Calculated properties

A 2D sheet of Cl2 N2 Sn1 Zr1 (No. 12) (2-layer stack) was studied in LAK, where its calculated E_g (direct) equals 2.172 eV.
Within PBE, the (010) face of Al1 Co2 Ir1 Ti2 (No. 38) (thickness t = 5.6 Å) (remark: doubtful: it includes the strain energy of another functional's geometry) is found to have a surface energy γ of 2.30 J/m2.
Within PBE, Ag2 Cl2 Cs1 I1 (No. 11) (remark: doubtful) is found to have a harmonic mean of the directional hole effective masses of 1.831 m₀.
Within PBEsol, the (11-20) face of ordered Ga0.5Al0.5As (No. 156) (thickness t = 6.0 Å) is found to have a valence band maximum below the vacuum level of 5.41 eV.
Within PBE, Nb (Im-3m) is found to have an average DOS within approximately ±0.4 eV of the Fermi level of 1.388 states/eV per atom, a polarization-averaged intraband plasma energy of 9.097 eV and a directionally averaged resistivity–mean free path product of 3.958 10⁻¹⁶ Ω m². In the lab, it shows a plasma energy of 7.91 eV (from infrared Drude fit, optical) and a product of resistivity and mean free path of 3.72 10⁻¹⁶ Ω m² (the material constant of Mayadas et al.).
Within LDA, the (110) surface of L10 AuCu (P4/mmm) (10.1 Å film) is found to have an average DOS within approximately ±0.2 eV of the Fermi level of 0.302 states/eV per atom.
Within PBE, ordered PdGe0.125Si0.875 (No. 6) is found to have an average DOS within approximately ±0.4 eV of the Fermi level of 0.295 states/eV per atom.
Within RPBE, the (100) face of MnP-type platinum silicide (thickness t = 11.2 Å) (remark: doubtful: it includes the strain energy of another functional's geometry) is found to have a surface energy γ of 1.38 J/m2.
Within r2SCAN, the W_Zr defect (site 1 of 2) in C5 Mo1 Zr4 (No. 166) (1 of 12 replaced) (remark: doubtful: it includes the strain energy of another functional's geometry) is found to have a substitution energy of 2.26 eV.
Within PBE+D3(BJ), the (110) face of fcc calcium (No. 225) (thickness t = 5.8 Å) (remark: doubtful: it includes the strain energy of another functional's geometry) is found to have a surface energy γ of 0.66 J/m2.
AuCu3Sn4 (C2/m) was studied in r2SCAN, where its average DOS within approximately ±0.4 eV of the Fermi level equals 0.314 states/eV per atom.
Mo3 Ta1 Ti2 (No. 65) was studied in PBEsol, where its atomic volume equals 15.7 Å^3/atom.
B2 In1 Mn2 (No. 65) was studied in PBEsol, where its lattice constant a equals 2.864 angstrom, its lattice parameter b equals 12.42 angstrom, its unit cell dimension c equals 2.873 angstrom, its D_calc equals 8.004 g/cm³, its mean nearest-neighbour distance equals 2.064 angstrom and its average distance from Mn to its 6 nearest neighbors equals 2.126 angstrom.
Within PBE, the V_Li⁰ defect (2-fold site) in Br1 Cl1 Li6 O2 (No. 123) (30-atom supercell, elemental reference states) is found to have a formation energy of 3.65 eV.
Within HSE06, the Sc_La defect in Hf2 K1 La1 O6 (No. 121) (1 of 4 replaced) is found to have a calculated widest band gap in the vicinity of the Fermi level of 5.485 eV and a calculated energy gap between occupied and unoccupied states of 5.485 eV.
The (010) surface of PtGe2 (Pnnm) (6.2 Å film) was studied in PBEsol, where its work function Φ equals 4.64 eV.
Ge1 O8 Si1 Sn2 (No. 10) was studied in rigid-ion Morse (force field), where its G_Hill equals 129.2 GPa, its Hill Young's modulus E_H equals 331.1 GPa, its highest Gamma-point phonon wavenumber of the calculated cell equals 927.7 cm⁻¹ and its excess enthalpy over a mechanical mixture of P2/m GeSi3O8 and P2/m GeSn3O8 equals 34.18 meV per atom.
Within PBEsol, the (11-20) face of WC-type molybdenum mononitride (No. 187) (thickness t = 5.7 Å) (remark: doubtful: it includes the strain energy of another functional's geometry) is found to have a surface energy γ of 2.18 J/m2.
Within PBE, the N_i⁰ defect in Ge1 N4 Si2 (No. 122) (cell size N_atoms = 28) is found to have a displacement d_max of the most displaced host atom of 0.907 angstrom.
The (111) face of face-centered cubic gold (thickness t = 7.1 Å) was studied in PET-MAD-S 1.6 (machine-learned potential), where its surface energy γ equals 0.85 J/m2. In the lab, Au (fcc, Fm-3m) shows a mean surface energy of 1.4 J/m² (solid surface tension).
Within r2SCAN, Ge1 Pb1 Sn4 Te6 (No. 12) (remark: doubtful) is found to have a harmonic mean of the directional hole effective masses of 0.042 m₀.
The (110) face of Ag1 Ti2 Zn1 (No. 123) (thickness t = 6.0 Å) was studied in PBEsol, where its net magnetization equals 0.07 μB/atom.
Within rev-vdW-DF2, the Mo_Se⁰ defect (next to 3 Ta) in Mo1 Se4 Ta1 (No. 187) (cell size N_atoms = 24) is found to have a mean radial shift ⟨Δr⟩ of the defect's first neighbours (negative if inward) of -0.093 angstrom and a displacement d_max of the most displaced host atom of 0.277 angstrom.
The (110) face of S1 Se1 Sn1 (No. 74) (thickness t = 8.0 Å) was studied in LAK (remark: doubtful: it includes the strain energy of another functional's geometry), where its surface energy γ equals 0.30 J/m2.
Within revTPSS, aluminum nitride (AlN) (No. 216) is found to have an effective mass of electrons of 0.36 m₀.
Ge6 Nb1 Ta2 (No. 21) was studied in SCAN (remark: doubtful: it includes the strain energy of another functional's geometry), where its E_form equals -0.31 eV atom⁻¹.
Within LDA, Al2 Ni1 (No. 164) is found to have an average DOS within approximately ±0.4 eV of the Fermi level of 0.440 states/eV per atom.
Within PBE, CsRbSnF6 (P3m1) is found to have an effective mass of electrons of 0.66 m₀.
The (001) surface of HAlO2 (Pa-3) (11.9 Å film) was studied in HSE06@PBE, where its calculated E_g (direct) equals 6.026 eV.
The (010) face of Ag1 Ta1 W3 (No. 8) (thickness t = 4.6 Å) was studied in PBEsol, where its surface energy γ equals 2.61 J/m2.
Cr2 Nb1 Se8 Ta1 (No. 6) was studied in MS2, where its calculated band gap equals 0.00 eV.
The (11-20) face of C1 Ge1 Si2 (No. 160) (thickness t = 5.2 Å) was studied in PBE, where its work function Φ equals 4.78 eV.